DFT (PBE) gives ordered In0.5Ga0.5As0.5Sb0.5 (space group P3m1) a lattice parameter a of 4.373 Å, a length of lattice vector c of 14.45 Å, a density of 5.289 g/cm^3 and an average nearest-neighbor distance ⟨d_NN⟩ of 2.623 Å.
DFT-LDA gives Ti2CS (space group P63/mmc) a density of states within about 0.2 eV of the Fermi energy of 0.241 states/eV per atom.
DFT (PBE) predicts that wurtzite ZnO (space group P63mc) (remark: doubtful) has an average high-frequency dielectric constant of 5.494. Measurements on it find an electronic permittivity of 3.75 (wurtzite).
DFT (PBEsol) predicts that Gd2Au2GaP (space group P-6m2) has a net spin moment of 2.38 μB per atom.
DFT (PBEsol) gives ordered Zr0.75Ti0.25O2 (space group C222) a ΔH_f of -3.46 eV per atom.
MACE-MPA-0 (machine-learned potential) predicts that Ru5Co (space group P-3m1) has an average volume per atom of 13.5 Å^3/atom.
rev-vdW-DF2 gives hexagonal GeSb2Te4 (space group R-3m) an average volume per atom of 31.1 Å^3/atom.
DFT (PBE) predicts that ordered Cd0.5Hg0.5Se (space group P-4m2) (biaxial ε_∥ = -1%, (001) plane) has an out-of-plane strain normal to (001) of 1.419 %.
DFT (PBE) gives Ni3Pd (space group Fm-3m) a density of states within about 0.2 eV of the Fermi energy of 1.541 states/eV per atom, a spin polarisation in the vicinity of the Fermi level of -67.78 % and a highest spin moment of any atom of 0.671 Bohr magnetons.
DFT (PBEsol) gives ordered ZnS0.6Se0.4 (space group R3m) (+1.5% shear, axes [0001] and [1-100]) a m_e* of 0.14 m₀.
revPBE gives hexagonal NbSi2 ([1-100] axis strained uniaxially by -1.5%) a density of states within about 0.2 eV of the Fermi energy of 0.395 states/eV per atom.
PET-MAD-S 1.6 (machine-learned potential) predicts that Ge3Si3N8 (space group C2) (-1% uniaxial strain along [100]) has an energy relative to the unstrained structure of 1.143 meV atom⁻¹ and an axial stress under uniaxial loading (tensile positive) of -3.529 GPa.
revPBE predicts that Ba2Mn3As2O2 (space group I-4m2) (-3% strain along [110], no Poisson relaxation) has a net spin moment of 0.47 μB per atom.
PBE+D3(BJ) predicts that SbSI (space group P21/m) ([100] axis strained uniaxially by -1%) has a lattice parameter a of 9.205 Å, a unit-cell edge length b of 4.050 Å, a length of lattice vector c of 10.14 Å, a density of 4.934 g/cm^3, an average nearest-neighbor distance ⟨d_NN⟩ of 2.725 Å and a shortest I–neighbor distance in the first coordination shell of 3.117 Å. As measured, unstrained SbSI (phase not stated) has a density of 5.23 g/cm³.
PET-OMat-S (machine-learned potential) gives Ni2CuIn (space group Amm2) a ΔH_f of -0.06 eV per atom.
DFT-LDA predicts that ordered Mg0.5Zn0.5Te (space group P3m1) has an average volume per atom of 30.3 Å^3/atom.
DFT (PBE) predicts that LaSbTe (space group P4/nmm) (+1.6% biaxial strain in the (110) plane, other dimensions held) (remark: doubtful) has a density of states within about 0.2 eV of the Fermi energy of 0.227 states/eV per atom.
DFT-LDA predicts that zincblende AlAs (space group F-43m) ([001] axis strained uniaxially by +2.4%) has a lowest optical phonon frequency at Γ (imaginary shown as negative) of 355.0 cm^-1, an average high-frequency dielectric constant of 9.625 and a directionally averaged long-wavelength refractive index of 3.103. Experiment gives unstrained AlAs (F-43m) a refractive index of 2.97 (300 K). Experiment gives unstrained AlAs (zincblende, F-43m) an electronic permittivity of 8.48.
DFT (PBE) gives a two-dimensional structure of ordered GeS0.5Se0.5 (in-plane strain: +1.2%, biaxial) an IP of 4.84 eV.
DFT (PBEsol) gives SrHF (space group F-43m) (biaxial ε_∥ = -1.5%, (001) plane) an ε_s of 7.8.
PBE+D3 gives CdCl2 (space group R-3m) (biaxial ε_∥ = +2%, (0001) plane) a theoretical energy gap of 3.18 eV. Measurements on unstrained CdCl2 (R-3m) find a band gap of 6.4 eV (single crystal, near-normal-incidence reflectance).
r2SCAN+rVV10 gives WCr3O12 (space group Pm) (remark: doubtful: it includes the strain energy of another functional's geometry) a ΔH_f of -1.74 eV per atom.
GFN1-xTB (tight binding) gives ordered Si0.5Ge0.5 (space group Pm) (remark: doubtful: the gap is so narrow that the bands may be crossed or inverted) a theoretical energy gap of 0.08 eV. Experimentally, Si0.5Ge0.5 (alloy, amorphous) has an optical gap of 1.43 eV (film, hydrogenated a-Si,Ge:H, about 50 at.% Ge, magnetron sputtered, Tauc plot).
DFT (PBEsol) predicts that LiLaRu2O6 (space group P4/mmm) has an average volume per atom of 11.7 Å^3/atom.
DFT (PBEsol) predicts that ordered Ga0.5Al0.5N (space group Pmc21) (with the lattice vectors of InAlN2) (remark: without LO-TO splitting) has a top zone-centre optical mode of 587 cm^-1.
DFT (PBE) gives In2GaAl3P2N4 (space group P1) a directionally averaged hole effective mass (harmonic mean) of 0.672 m₀.
PET-OMat-S (machine-learned potential) gives PbSnSSe (space group Pmm2) (+3.6% shear, axes [100] and [010]) an energy relative to the unstrained structure of 1.459 meV atom⁻¹ and a τ_shear of 0.470 GPa.
LAK predicts that HfV3O8 (space group P2/m) (remark: doubtful: it includes the strain energy of another functional's geometry) has a ΔH_f of -2.95 eV per atom.
DFT (PBEsol) predicts that TlTaS3 (space group Pnma) ([100] axis strained uniaxially by +2.25%) has an energy relative to the unstrained structure of 0.652 meV atom⁻¹ and an axial stress under uniaxial loading (tensile positive) of 0.494 GPa.
PET-OMat-S (machine-learned potential) predicts that Cr3GeO8 (space group Pmmm) (remark: without LO-TO splitting) has a top zone-centre optical mode of 744 cm^-1.
DFT (PBEsol) gives SrCo2ZrO6 (space group P4/mmm) (at 3 GPa) (remark: doubtful) a density of states within about 0.2 eV of the Fermi energy of 0.409 states/eV per atom.
r2SCAN meta-GGA gives Y2SiGeO7 (space group Cm) ([010] axis strained uniaxially by -1%) a longest Y bond length in the first coordination shell of 2.335 Å and an average lateral strain of 0.315 %.